When L12 Ru₃Nb in Pm3̄m (+2% uniaxial deformation along [001]) is calculated with LDA, the electronic DOS in a window of about ±0.2 eV centered on the Fermi energy is 1.062 states/eV per atom, the average electron speed at the Fermi level is 4.989 10⁵ m/s, the ΔE vs. the undeformed cell is 4.471 meV atom⁻¹ and the uniaxial tensile stress (negative in compression) is 5.253 GPa.

We ran MS2 on RhNbGe in F4̄3m (remark: doubtful: it includes the strain energy of another functional's geometry) and found that its enthalpy of formation is -0.61 eV per atom.

We ran MS0 on TiPS in Immm and found that its volume per atom is 15.5 A^3/atom.

We ran r2SCAN+rVV10 on MoNbSe₂Te₂ in P3m1 and found that its volume per atom is 24.1 A^3/atom.

When BeSiSb2 in I-42d is calculated with GGA-PBEsol, the B_0 is 62 GPa.

When Sc2As in P-62m is calculated with PET-MAD-S 1.6 (machine-learned potential), the enthalpy of formation is -1.08 eV per atom.

When HgLiKTe₂ in I4̄m2 is calculated with GGA-PBEsol, the hole effective mass m_h* harmonically averaged over directions is 0.148 m₀, the shear modulus (VRH average) is 8.20 GPa, the aggregate Young's modulus Y (VRH) is 21.88 GPa, the elastic constant C11 is 48.32 GPa and the elastic constant C12 is 6.87 GPa.

When Sn2OH2 in C2/m is calculated with rVV10, the volume per atom is 17.1 A^3/atom.

We ran GGA-PBEsol on Cu₄BaAs₂ in Cmmm (+2.4% (100) biaxial strain) and found that its electronic DOS in a window of about ±0.2 eV centered on the Fermi energy is 0.381 states/eV per atom and its average of the two in-plane principal stresses (tension taken as positive) is 3.160 GPa.

When In₂MgCa in Fm3̄m is calculated with HSE, the volume per atom is 25.5 A^3/atom.

When L12 Fe3Ga in Pm-3m (+1.5% shear strain between [001] and [110]) is calculated with r2SCAN+rVV10, the net magnetic moment μ is 1.81 μB/atom.

We ran PET-OMat-S (machine-learned potential) on Sr2CaAu in Amm2 (remark: without LO-TO splitting) and found that its highest-frequency Γ mode without LO–TO splitting is 146 cm⁻¹.

As measured, Mg2GeO4 (Fd-3m) has a refractive index of 1.769 (powder, at 589 nm, grain immersion in white light). When Mg₂GeO₄ (magnesium orthogermanate) in P3̄m1 is calculated with r²SCAN, the relative permittivity ε_r (electronic contribution, averaged over directions) is 2.974, the zero-frequency electronic refractive index (directional average) is 1.725 and the birefringence (n_e − n_o) is 0.063.

We ran HSEsol+SOC on Sn₂Ga₄TeS in I4̄ and found that its average electron effective mass is 0.05 m₀.

We ran HSE on BaNaAs in F4̄3m and found that its calculated VBM–CBM gap is 1.58 eV.

We ran HSE on AlGa₃Sb₃As in Pm (remark: doubtful: it includes the strain energy of another functional's geometry) and found that its ΔE_mix vs. Amm2 Ga₃AlSb₄ and Amm2 Ga₃AlAs₄ is 28.64 meV atom⁻¹.